formula  symmetry  case  functional  cell volume per atom [Å³/atom]  experiment
Rb2SrSn2Se4  C2/m  -  r²SCAN  33.4  -
AlAs5BGa3  Imm2  -  r²SCAN  20.9  -
GeSi7  Pmm2  +2% strain applied along the [001] axis  GFN1-xTB (tight binding)  22.4  -
AlGaGe2Nb3Ta5  P1  -  vdW-DF2  18.1  -
CdO2Zn  C222  -  r²SCAN  13.8  -
CuBC4N4  P-43m  -3% uniaxial strain along [001]  r²SCAN  15.6  -
CNbRuZr  P63mc  -  MACE-MPA-0 (machine-learned potential)  14.9  -
As3Ga4In3P4  R3m  -  r²SCAN+rVV10  23.4  -
Cl6CsInK2  R-3  -  Hartree-Fock  38.2  -
MgS3Zn2  R3m  -  GGA-PBEsol  20.3  -
BaCdB2O5  C2  -  GGA-PBEsol  13.7  -
S3Se5  P1  at p = 2 GPa  PET-OMAD-S+D3(BJ) (machine-learned potential)  21.4  -
Cd2Hg2SSe2Te  P1  -  r²SCAN  29.7  -
t-zirconium(IV) oxide  -  -  AM05  11.1  volume 11.16 Å³/atom (diffraction)
AlAu3Zn2  Cmmm  -  r²SCAN+SOC  15.6  -
Al3CoGe2Sc3  P-62m  -  LDA  15.9  -